Computed values

## strontium dialuminate in #15
DFT-HSE06 results
computed smallest direct band-gap energy E$_{g}$,dir: 5.55 eV
crystallographic density D$_{x}$: 3.25 g/cm³
signed distance to the hull of all other phases (positive above): 1 meV atom⁻¹
observed: SrAl4O7 (C2/c): optical gap 5.11 eV (powder, doped with 15% Dy3+, combustion synthesis, UV absorption); SrAl4O7 (β, orthorhombic, Cmme): density 4.84 g/cm³ (single crystal, X-ray density, phase prepared at high pressure)

## (100)-oriented Al$_{5}$Si$_{18}$C$_{20}$PN$_{4}$ surface in #6
DFT-r2SCAN results
remark: may be polar
surface energy: 3.02 J m⁻²

## YWO4 in P-1
DD-r²SCANH with spin-orbit coupling results
computed electronic band gap: 2.75 eV

## (100)-oriented MgAgAs-type BiNiPr surface, spin polarisation off
r²SCAN+rVV10 results
remark: may be polar
surface energy: 1.24 J m⁻²

## Re$_{2}$Ag$_{6}$O$_{8}$TeSe in #4
HSEsol results
cell volume per atom: 19.5 Å³/atom

## SrBaSF$_{2}$ in #156
r²SCAN+U, at the ground state's structure results
estimated energy separation from the Ce³⁺ 5d state to the conduction band minimum: 0.77 eV

## Tl2O in P63/mmc
r²SCAN+rVV10 results
net magnetic moment μ: 0.00 μB/atom

## (001)-oriented MoCr$_{5}$Sc$_{4}$O$_{24}$ surface in #1
HSE06, as a correction to r²SCAN+rVV10 results
HSE06 ionization potential: 9.78 eV
HSE06 electron affinity of the most stable surface: 6.62 eV

## Mg$_{39}$PbO$_{40}$ in #12
DFT-r2SCAN results
crystallographic density D$_{x}$: 3.93 g/cm³
signed distance to the hull of all other phases (positive above): 50 meV atom⁻¹
cohesive energy E$_{c}$: 5.18 eV atom⁻¹

## GaCsS$_{2}$-mC16
DFT-r2SCAN results
cell volume per atom: 31.6 Å³/atom
observed: volume 30.83 Å³/atom (diffraction)

## BiSc$_{2}$Sb in #166
r²SCAN+rVV10 results
net magnetic moment μ: 0.00 μB/atom

## ScNdSrGeO$_{6}$ in #7
DFT-r2SCAN results
remark: 4f moments left out
net magnetic moment μ: 0.00 μB/atom

## VTiC$_{2}$ in #166
RPA on RPBE's orbitals, for r²SCAN+rVV10's lowest face results
RPA surface energy: 1.80 J m⁻²

## Mg3InTi12N12S6 in P-31m
DFT-r2SCAN results
net magnetic moment μ: 0.00 μB/atom

## (100)-oriented SnMgCaSiP$_{4}$ surface in #7
DFT-r2SCAN results
surface energy: 0.69 J m⁻²

## HfMgAs$_{2}$ in #166
DFT-PBEsol results
formation enthalpy: -0.77 eV atom⁻¹